Calculated properties

## cubic LiI
GGA-PBEsol results
maximum phonon frequency at Γ (simulation cell): 172.7 cm⁻¹
ν (Hill average): 0.228
polycrystalline longitudinal elastic wave velocity v_l: 3.140 km/s
polycrystalline shear wave velocity: 1.863 km/s
elastic Debye temperature θ_D: 208.1 K
experiment: Poisson's ratio 0.261 (rock salt, single crystal, 295 K, Hill average of single-crystal constants, ultrasonic pulse), longitudinal speed of sound 2.844 km/s (NaCl structure, polycrystal, derived from elastic constants and density, VRH average), transverse speed of sound 1.609 km/s (NaCl structure, polycrystal, derived from elastic constants and density, VRH average), Debye temperature 200 K (from the low-temperature heat capacity)

## Li8I7Cl (Fm-3m)
SevenNet-0 (machine-learned potential) results
maximum phonon frequency at Γ (simulation cell): 264.1 cm⁻¹

## Al3Pb (Pm-3m, #221)
PET-OMAD-S (machine-learned potential) results
maximum phonon frequency at Γ (simulation cell): 188.3 cm⁻¹

## rock-salt KBr (Fm-3m, #225)
GGA-PBEsol results
maximum phonon frequency at Γ (simulation cell): 122.8 cm⁻¹
ν (Hill average): 0.277
polycrystalline longitudinal elastic wave velocity v_l: 3.068 km/s
polycrystalline shear wave velocity: 1.705 km/s
elastic Debye temperature θ_D: 172.5 K
experiment: Poisson's ratio 0.282 (isotropic average of measured elastic constants), longitudinal speed of sound 3.08 km/s (298 K), transverse speed of sound 1.695 km/s (isotropic speed), Debye temperature 171 K (calorimetric)

## rock-salt CaSe (Fm-3m)
DFT-LDA results
maximum phonon frequency at Γ (simulation cell): 210.3 cm⁻¹
ν (Hill average): 0.230
polycrystalline longitudinal elastic wave velocity v_l: 5.150 km/s
polycrystalline shear wave velocity: 3.050 km/s
elastic Debye temperature θ_D: 347.3 K

## Au (Fm-3m)
GGA-PBEsol results
maximum phonon frequency at Γ (simulation cell): 148.6 cm⁻¹
ν (Hill average): 0.435
polycrystalline longitudinal elastic wave velocity v_l: 3.272 km/s
polycrystalline shear wave velocity: 1.109 km/s
elastic Debye temperature θ_D: 146.0 K
experiment: Poisson's ratio 0.43, longitudinal speed of sound 3240 m/s (293 K, hard drawn), transverse speed of sound 1190 m/s, or 1.19 km/s (fcc), Debye temperature 165 K (fcc)

## BaSr3O4 (Pm-3m, #221)
GGA-PBEsol results
remark: doubtful
maximum phonon frequency at Γ (simulation cell): 291.4 cm⁻¹
mixing energy relative to SrO and BaO in the Fm-3m structure: 35.31 meV atom⁻¹

## SnSiO4 (I41md, #109)
rigid-ion Morse (force field) results
maximum phonon frequency at Γ (simulation cell): 994.3 cm⁻¹

## NaLiSe (F-43m, #216)
GGA-PBEsol results
maximum phonon frequency at Γ (simulation cell): 334.5 cm⁻¹
mixing energy relative to Li2Se and Na2Se in the Fm-3m structure: 57.86 meV atom⁻¹

## B1 ZrN
GGA-PBEsol results
maximum phonon frequency at Γ (simulation cell): 501.8 cm⁻¹
ν (Hill average): 0.252
polycrystalline longitudinal elastic wave velocity v_l: 8.091 km/s
polycrystalline shear wave velocity: 4.658 km/s
elastic Debye temperature θ_D: 676.2 K
experiment: Poisson's ratio 0.25, Debye temperature 515 K (B1, calorimetric, computed per mole of metal atoms only, low-temperature specific heat)

## Al (Fm-3m)
GGA-PBEsol results
maximum phonon frequency at Γ (simulation cell): 325.0 cm⁻¹
ν (Hill average): 0.310
polycrystalline longitudinal elastic wave velocity v_l: 6.853 km/s
polycrystalline shear wave velocity: 3.594 km/s
elastic Debye temperature θ_D: 472.8 K
experiment: Poisson's ratio 0.33 (>99.5% pure), longitudinal speed of sound 6320 m/s (acoustic wave velocities), transverse speed of sound 3040 m/s (298 K, rolled), Debye temperature 428 K (fcc)

## W (Im-3m)
GGA-PBE results
maximum phonon frequency at Γ (simulation cell): 176.3 cm⁻¹
ν (Hill average): 0.291
polycrystalline longitudinal elastic wave velocity v_l: 5.163 km/s
polycrystalline shear wave velocity: 2.802 km/s
elastic Debye temperature θ_D: 368.2 K
experiment: Poisson's ratio 0.283 (298 K), longitudinal speed of sound 5180 m/s, or 5.18 km/s (298 K, annealed), transverse speed of sound 2887 m/s (293 K, annealed), Debye temperature 315 K (bcc, calorimetric)